Simulation summary

MoFe3B4 [Cc]
functional: GGA-PBEsol
electronic density of states near the Fermi level (within about 0.4 eV): 0.765 states/eV per atom
spin polarisation of the electronic states near the Fermi level: -26.66 %
highest spin magnetic moment among all atomic sites: 1.378 Bohr magnetons
ΔE relative to the Pm configuration: 29.68 meV atom⁻¹

orthorhombic C₇BrF₄N [Pna2₁], at 2 GPa
functional: LDA
calculated energy band gap: 2.8 eV

monoclinic Fe₂TeSeS₂ [Pm], at 8 GPa
functional: HSE
remark: doubtful
calculated min. direct gap: 0.652 eV

monoclinic LaPd₄Al₃ [C2/m], +2% biaxial strain in the (0001) plane
functional: r²SCAN
cell parameter a: 7.575 Å
b-axis length: 4.373 Å
length of lattice vector c: 9.084 Å
density: 7.416 g cm⁻³
mean NN distance: 2.623 Å
minimum distance from La to its nearest neighbors: 3.168 Å

cubic cobalt (Co) [Fm3̄m]
functional: vdW-DF-cx
Debye temperature from elastic wave velocities: 525.6 K
experiment: Debye temperature = 410 K (cubic)

monoclinic CuBSSe [Cc]
functional: GGA-PBEsol
polycrystalline longitudinal elastic wave velocity v_l: 6.144 km s⁻¹
transverse wave speed c_T in a polycrystalline solid: 3.404 km s⁻¹
Debye temperature from elastic wave velocities: 456.5 K

HfRuGe [Pnma], -0.5% biaxial strain in the (100) plane
functional: SOGGA
electronic density of states near the Fermi level (within about 0.4 eV): 0.447 states/eV per atom

monoclinic Au₂GaTe₃ [Cc]
functional: LDA
electronic density of states near the Fermi level (within about 0.4 eV): 0.377 states/eV per atom

monoclinic Ba₂Ni₂Sn [C2/c]
functional: GGA-PBEsol
V/N: 24 A^3/atom

orthorhombic MgRuIn [Amm2]
functional: PET-MAD-S 1.6 (machine-learned potential)
lowest optical phonon frequency at Γ (imaginary shown as negative): 66.19 cm^-1

monoclinic SnGe₅SeTe₅ [Cm]
functional: LDA
directional harmonic mean hole mass ⟨1/m_h*⟩⁻¹: 0.302 m₀

Hf2IrSi2 [C2/m]
functional: LDA
electronic density of states near the Fermi level (within about 0.2 eV): 0.478 states/eV per atom

fluorite-type SiO2 [Fm-3m]
functional: LDA
calculated min. direct gap: 1.799 eV
experiment: SiO2 (P42/mnm): optical gap = 8.75 eV (single crystal, 290 K, optical absorption threshold)

Ge3SnSe2Te2 [P4mm], +1.6% uniaxial strain along [110], other dimensions held
functional: r²SCAN
calculated energy band gap: 0.5 eV

Gd2Cu2In [P4/mbm]
functional: HSE
electronic density of states near the Fermi level (within about 0.2 eV): 0.420 states/eV per atom
highest spin magnetic moment among all atomic sites: 7.266 Bohr magnetons
experiment: ordered moment = 7 μB (for Gd, 2 K, saturation magnetisation per Gd)

TaWIrCo5 [Amm2]
functional: r²SCAN
cell parameter a: 4.144 Å
b-axis length: 5.207 Å
length of lattice vector c: 8.938 Å
density: 14.67 g cm⁻³
mean NN distance: 2.493 Å